First-principles data

Measurements on CaAg (Cmcm) find a = 4.052, b = 11.447, c = 4.644 Å (single crystal, single-crystal X-ray diffraction, on the paper's own axes). DFT (PBEsol) gives orthorhombic CaAg in #63 a lattice constant a of 4.045 Å, a lattice constant b of 11.13 Å and a lattice constant c of 4.600 Å.